How well do first-principles methods describe TaReSi (Ima2)?

### Band gap
| source | value | notes |
|---|---|---|
| PBE | 0.00 eV | calculated |
| r²SCAN | 0.00 eV | calculated |
| LAK | 0.00 eV | calculated |
| PBEsol | 0.00 eV | calculated |
| vdW-DF-cx | 0.00 eV | calculated |
| lab | 0 eV | a metal, no gap |

### Debye temperature
| source | value | notes |
|---|---|---|
| r²SCAN | 393 K | calculated |
| lab | 338 K | orthorhombic TiFeSi type, ceramic, calorimetric, low-temperature specific heat |